DFT results

Q: What does r²SCAN give for a C49 zirconium disilicide(001) slab (film thickness 7.4 Å)?
A: The density of states N(E) averaged over approximately E$_{F}$ ± 0.2 eV is 0.374 states/eV per atom.

Q: What does r²SCAN+rVV10 give for triclinic Ti$_{2}$SnSi$_{3}$O$_{12}$ [P1]?
A: The volume per atom is 14.5 Å^3/atom.

Q: What does GGA-PBE give for cubic Al$_{3}$GaP$_{4}$ [P-43m]?
A: The volume per atom is 20.9 Å^3/atom.

Task: estimate the RPBE result for a trigonal InGaN$_{2}$(11-20) slab [P3m1] (film thickness 5.0 Å).
Answer: electron affinity (EA) 4.21 eV

As measured, CsCdBr3 (P63/mmc) has an optical gap of 4.1 eV (experimental value quoted from earlier work).
Task: estimate the WC result for cubic perovskite CsCdBr3 [Pm-3m].
Answer: calculated bandgap 0.63 eV

Task: estimate the LDA result for $\mathrm{Sb_{S}}$ (next to 1 Mo and 2 W) in monoclinic WMoSSe$_{3}$ [Cm] (1-in-4 replacement) (remark: doubtful: it includes the strain energy of another functional's geometry).
Answer: energy of substitution 2.64 eV

Q: What does HSEsol give for a sheet of monoclinic GePtS$_{2}$Se$_{2}$ [P2/m] (1-layer slab)?
A: The calculated bandgap is 1.79 eV.

Task: estimate the revTPSS result for NaSc3HgSb2As2 [Cmm2] (remark: doubtful: it includes the strain energy of another functional's geometry).
Answer: alloy formation enthalpy from the P-43m parent compounds NaSc$_{3}$HgSb$_{4}$ and NaSc$_{3}$HgAs$_{4}$ -1.244 meV atom⁻¹

Q: What does HSEsol give for a hexagonal KSnAs(10-10) slab [P6$_{3}$mc] (film thickness 7.1 Å)?
A: The IP is 3.36 eV.

Task: estimate the GGA-PBEsol result for tetragonal CoNiIn$_{2}$ [P4/mmm].
Answer: magnetic moment 0.18 μB per atom

When bulk Nb4FeSe8 (P63/mmc) is measured, the band gap is 0 eV (metallic, no gap).
Q: What does PBE+D3(BJ) give for a sheet of Nb4FeSe8 [C2/m] (1 layer)?
A: The calculated bandgap is 0.00 eV.

Task: estimate the MACE-MPA-0+D3(BJ) (machine-learned potential) result for $\mathrm{P_{S}}$ (site 3 of 5) in monoclinic Hf$_{3}$ZrS$_{5}$Se$_{3}$ [Pm] (1-in-10 replacement).
Answer: energy of substitution 2.27 eV

Task: estimate the GGA-PBE result for $\mathrm{In_{Bi}}$ in tetragonal Li$_{2}$MgBi [P4/mmm] (1-in-8 replacement) (remark: doubtful).
Answer: density of states N(E) averaged over approximately E$_{F}$ ± 0.4 eV 0.309 states/eV per atom

Task: estimate the HSEsol result for a sheet of ZnGa2S4 [R-3m] (1 layer).
Answer: calculated minimum direct band gap 2.394 eV

Q: What does LDA give for $\mathrm{V_{Se}}^{×}$ (next to 2 Bi and 4 Sb) in triclinic Bi$_{2}$Sb$_{2}$Se$_{3}$Te$_{3}$ [P1] (30-atom supercell, referenced to the pure elements) (remark: doubtful: it includes the strain energy of another functional's geometry)?
A: The defect formation enthalpy ΔH$_{f}$ is 2.14 eV.

In the lab, Ag (Fm-3m) shows a mean surface energy of 1.14 J/m² (crystal-vapor).
Task: estimate the PET-MAD-S 1.6 (machine-learned potential) result for the (001) surface plane of silver (Ag) (film thickness 6.2 Å).
Answer: surface energy σ 1.04 J/m²

Task: estimate the PW91 result for rhombohedral ScGa$_{2}$AlO$_{6}$ [R3].
Answer: effective mass of electrons 0.36 mₑ

Task: estimate the GGA-PBE result for a NiAs-type chromium antimonide(11-20) slab [P6$_{3}$/mmc] (film thickness 6.0 Å).
Answer: surface energy σ 1.09 J/m²

Experiment gives ZnAl2O4 (Fd-3m) a volume of 9.46 Å³/atom (diffraction).
Q: What does GGA-PBE give for gahnite (zinc aluminate)?
A: The volume per atom is 9.8 Å^3/atom.

Task: estimate the GGA-PBE result for an orthorhombic NbW$_{2}$Mo(010) slab [Imm2] (film thickness 6.8 Å).
Answer: WF 4.70 eV

Q: What does SevenNet-l3i5 (machine-learned potential) give for rhombohedral Ta$_{5}$NbFe$_{7}$ [R3m]?
A: The Hill shear modulus is 72.45 GPa, the Young's modulus E in the Hill approximation is 195.1 GPa, the ω$_{max}$(Γ) of the simulation cell is 320.4 cm-1, the alloy formation enthalpy from the R-3m parent compounds Ta$_{6}$Fe$_{7}$ and Nb$_{6}$Fe$_{7}$ is -5.219 meV atom⁻¹, the Poisson's ratio from the Hill-averaged bulk and shear moduli is 0.347 and the polycrystalline longitudinal sound velocity is 4.945 km s⁻¹.

Q: What does rev-vdW-DF2 give for a neutral Se vacancy (site 4 of 4) in InGa3Se4 [P3m1] (32-atom cell, from the pure elements) (remark: doubtful: it includes the strain energy of another functional's geometry)?
A: The defect formation enthalpy ΔH$_{f}$ is 2.85 eV.

Q: What does GGA-PBEsol give for $\mathrm{In_{Sn}}$ in tetragonal SnSi$_{2}$Ge$_{3}$ [I-4m2] (1-in-5 replacement)?
A: The unit-cell parameter a is 4.022 angstrom, the length of lattice vector c is 17.47 angstrom, the avg. dopant–NN distance (4 neighbors) is 2.579 angstrom and the ΔV/V (per-atom volumes) is -0.074 %.

Q: What does SevenNet-l3i5 (machine-learned potential) give for Sc2Zn2AlInO8 [Cm]?
A: The E$_{form}$ is -2.34 eV per atom.